Simulation summary

## orthorhombic potassium niobium oxide KNb₃O₈ (space group Pmmn, no. 59)
HSE06 results
theoretical E_gap: 4.2 eV
measured: KNb3O8 (Cmcm): optical gap = 3.06 eV (solid-state synthesis, photocatalyst powder)

## tetragonal Li₂BeSiS₄ (space group I4̄, no. 82)
HSE06 results
theoretical E_gap: 4.2 eV

## nitratine (NaNO3) (space group R-3c)
HSE06 results
theoretical E_gap: 5.1 eV

## orthorhombic Sr₂Ga intermetallic (space group Pnma, no. 62)
r2SCAN+rVV10 results
theoretical E_gap: 0.0 eV

## trigonal PbAs₂O₆ (space group P3̄1m, no. 162)
r2SCAN results
theoretical E_gap: 3.0 eV

## ilmenite-type LiAsO3 (space group R-3)
an optimally tuned hybrid with spin-orbit coupling results
theoretical E_gap: 6.9 eV

## monoclinic Ba₂Si₃O₈ (space group P2₁/c, no. 14)
r2SCAN0 results
theoretical E_gap: 7.4 eV

## SrMg2O3 (space group Cmc21)
r2SCAN0 results
theoretical E_gap: 6.1 eV

## Sr2Sb2O7 (space group Imma)
G0W0 with spin-orbit coupling results
theoretical E_gap: 4.0 eV
measured: band gap = 4.0 eV (weberite)

## MgCd2ZnTe4 (space group I-4)
HSE06 results
theoretical E_gap: 2.1 eV

## rhombohedral lutetium bismuth oxide LuBiO₂ (space group R3̄m, no. 166)
HSE06 results
theoretical E_gap: 0.0 eV

## trigonal BaCu₂GeSe₄ (space group P3₁21, no. 152)
HSE06 results
theoretical E_gap: 1.6 eV
measured: band gap = 1.88 eV (powder)

## LaAg10Al2 (space group C2/m), no spin
r2SCAN results
theoretical E_gap: 0.0 eV

## forsterite (Mg₂SiO₄)
GW (G0W0 from r2SCAN) results
theoretical E_gap: 8.4 eV
measured: band gap = 7.8 eV (forsterite)

## La3InO6 (space group Cmc21)
HSE06 results
theoretical E_gap: 4.3 eV

## cubic iron germanide Fe₃Ge (space group Fm3̄m, no. 225)
r2SCAN results
theoretical E_gap: 0.0 eV